Benchmark for kalicinite (KHCO3)

### Volume
| source | value | notes |
|---|---|---|
| r2SCAN+rVV10 | 12.14 Å³/atom | calculated |
| the RPA on the volume (on r2SCAN's orbitals) | 12.58 Å³/atom | calculated |
| PBE0 | 13.2 Å³/atom | calculated |
| measured | 12.80 Å³/atom | diffraction |
| measured | 12.78 Å³/atom | diffraction |

### Formation energy
| source | value | notes |
|---|---|---|
| PBE0 | -1.589 eV/atom | calculated |
| r2SCAN+rVV10 | -1.664 eV/atom | calculated |
| measured | -229.8 kcal/mol, or -1.661 eV/atom | formation enthalpy, 298 K |
| measured | -963 kJ/mol, or -1.66 eV/atom | formation enthalpy, 298 K |
| measured | -963.2 kJ/mol, or -1.664 eV/atom | formation enthalpy, 298 K |
| measured | -229.3 kcal/mol, or -1.657 eV/atom | formation enthalpy, 298 K |

### Density
| source | value | notes |
|---|---|---|
| r2SCAN+rVV10 | 2.28 g/cm³ | calculated |
| PBE0 | 2.1 g/cm³ | calculated |
| measured | 2.15 g/cm³ | kalicinite, calculated from X-ray cell |
| measured | 2.17 g/cm³ | specific gravity |
| measured | 2.168 g/cm³ | kalicinite, synthetic |
| measured | 2.16 g/cm³ | kalicinite, specific gravity |